Computed values

Task: estimate the DFT (r2SCAN) result for Hg₂Cd (#139).
Answer: mean imaginary relative permittivity ε″ due to interband transitions in the 800–2500 nm range 37.7, spectrally averaged (700–1350 nm) volume-normalised absorption of a small nanosphere in water 2.9 μm² per μm³ and spectrally averaged (400–700 nm) volume-normalised absorption of a small nanosphere in water 13.3 μm² per μm³

Task: estimate the DFT (r2SCAN) result for Ba₂NdSbO₆ (#148).
Answer: E_f -2.9 eV atom⁻¹

Task: estimate the DFT (r2SCAN) result for Cd₂Sn₂As₃P (100) (#5) (remark: may be polar).
Answer: surface energy per unit area 0.8 J m-2

Q: What does r2SCAN+DMFT at 600 K with no U on the anions, paramagnetic, from the conductivity under 0.5 eV give for HfTi₅N₅ (#8) (double counting: following, bands: r2scan, kelvin: 600, wavelength: 5000)?
A: The ħω_p (DMFT, σ(ω) integrated from 0 to 0.5 eV) is 4.19 eV.

Task: estimate the DFT (r2SCAN) result for B2 PdBe (#221).
Answer: mean atomic volume 11 Å3/atom
As measured, PdBe (Pm-3m) has a volume of 11.13 Å³/atom (diffraction).

Q: What does derived from AMSET without the carriers' screening of phonons (r2SCAN's bands fitted to HSE06's, with spin-orbit coupling), and from the phonons' Boltzmann equation (r2SCAN+rVV10) give for Ba₃Sn₂P₄ (#14)?
A: The ZT_max (p-type, T = 900 K, κ_ph scaled from 300 K) is 0.259.

Q: What does r2SCAN+rVV10 give for Cu2ZnGeTe3Se (Cm)?
A: The B_0 is 60 GPa.

Q: What does DFT (r2SCAN) give for BaSr2O3 (Immm)?
A: The B_0 is 86 GPa.

Q: What does hybrid DFT (HSE06) give for Mg3Se2S (Cc)?
A: The ε(0) is 7.

Q: What does AMSET in r2SCAN with spin-orbit coupling give for K₅AgI₄ (#139) (temperature: 300, carriers: holes, doping: 19)?
A: The Seebeck coefficient calculated with AMSET at 300 K and a hole concentration of 10¹⁹ cm⁻³ is 406 μV K⁻¹.

Q: What does r2SCAN+rVV10 give for α-Si₃N₄ (10-10)?
A: The surface energy per unit area is 3.2 J m-2.
Experimentally, Si3N4 (phase not stated) has a mean surface energy of 1.8 J/m² (powder, clean, not oxidised).

Q: What does DFT (r2SCAN) give for NaScGe2O6 (C2/c)?
A: The Debye average elastic wave velocity (v_m) is 3.77 km/s, the highest acoustic velocity v_max over all propagation directions is 7.05 km/s, the min. single-crystal sound speed (all directions) is 2.60 km/s, the characteristic acoustic impedance of the polycrystalline material is 24.6 MRayl and the Cahill–Watson–Pohl κ_L,min at T = 300 K is 1.13 W/(m K).

Q: What does DFT (r2SCAN) give for Al2GeS (Pna21)?
A: The B_0 is 69 GPa.

Task: estimate the DFT (r2SCAN) result for Sc₆Sb₅S (#12).
Answer: magnetic moment per atom 0.0 μB per atom

Q: What does Boltzmann equation in the hybrid HSE06 give for Mg₂GaSbN₄ (#31)?
A: The proportion of lattice thermal conductivity due to interband phonon tunnelling at 300 K (Boltzmann transport, HSE06) is 0.32 %, the ratio of κ_L along the most conductive direction to that along the least conductive at 300 K (Boltzmann transport, HSE06) is 1.53, the lattice thermal conductivity along the least conductive direction at 300 K (BTE, HSE06) is 50.40 W/(m K), the average fractional linewidth Γ/ω at T = 300 K from the HSE06 phonon BTE is 0.43 %, the average lattice thermal conductivity at 300 K from the Boltzmann transport equation (HSE06) is 63.40 W/(m K) and the HSE06 mean lattice thermal conductivity κ_lat at 300 K including boundary scattering in 20 nm grains is 8.7 W/(m K).

Q: What does isotropic Eliashberg theory in r2SCAN give for Zr₃RuO (#62)?
A: The superconducting critical temperature T_c from the isotropic Eliashberg equations is 5.1 K.